First-principles data

Within r2SCAN, a (11-20) slab of ZrHfCO (R3m) (9.7 Å slab) is found to have a calculated energy gap of 0.0 eV. When In0.5Ga0.5N (alloy, wurtzite, P63mc) is measured, the band gap is 1.75 eV (film, 295 K, optical absorption). the indium gallium nitride InGaN<sub>2</sub> (Pmn2<sub>1</sub>) was studied in HSE06@PBE, where its calculated energy gap equals 1.3 eV. intermetallic MnCoAl<sub>2</sub> (P4/mmm) was studied in PBEsol, where its calculated energy gap equals 0.0 eV. The (0001) surface of FeCo2 (P-3m1) (6.2 Å film) was studied in LDA, where its calculated energy gap equals 0.0 eV. Sr2Ca4SnGeO2 (Cmmm) was studied in HSEsol (remark: doubtful: the step to a band edge, which was taken from another method's bands, may not hold here), where its calculated energy gap equals 0.0 eV. Within revPBE+D3, MgNa<sub>2</sub>SiO<sub>4</sub> (Pc) is found to have a calculated energy gap of 4.2 eV. A sheet of Mo<sub>4</sub>Se<sub>3</sub>STe<sub>4</sub> was studied in HSE06, where its calculated energy gap equals 1.7 eV. Within PBE0@PBE, a sheet of In<sub>6</sub>Se<sub>5</sub>S (Cm) (2 layers thick) is found to have a calculated energy gap of 2.3 eV. A sheet of Sn<sub>2</sub>SSe<sub>2</sub>Te (Pm) (2 layers thick) was studied in rev-vdW-DF2, where its calculated energy gap equals 0.0 eV. Experimentally, bulk AlFe (Pm-3m) has a band gap of 0 eV (metallic, no gap). A (110) slab of intermetallic AlFe (Pm-3m) (4.0 Å slab) was studied in PBE, where its calculated energy gap equals 0.0 eV. InGa2AlO6 (R3) was studied in r2SCANh, where its calculated energy gap equals 3.9 eV. A (110) slab of intermetallic AgCuIn<sub>6</sub> (C2/m) (7.8 Å slab) was studied in PBEsol, where its calculated energy gap equals 0.0 eV. Al<sub>3</sub>Ga<sub>2</sub>In<sub>4</sub>Sb<sub>3</sub>As<sub>6</sub> (Cm) was studied in HSE06, where its calculated energy gap equals 0.4 eV. When HgTe (F-43m) is measured, the band gap is 0.0 eV (zincblende, 298 K, zero-gap, direct). coloradoite (HgTe) was studied in WC, where its calculated energy gap equals 0.0 eV. the hafnium zirconium oxide Hf<sub>3</sub>ZrO<sub>8</sub> (I-42m) was studied in PBE, where its calculated energy gap equals 4.4 eV. In the lab, WSSe (P3m1) shows an optical gap of 1.9 eV (film, 1 layer, 0 K, photoluminescence). Within HSE06@PBE, a sheet of 2H-WSSe (3 layers thick) is found to have a calculated energy gap of 0.9 eV.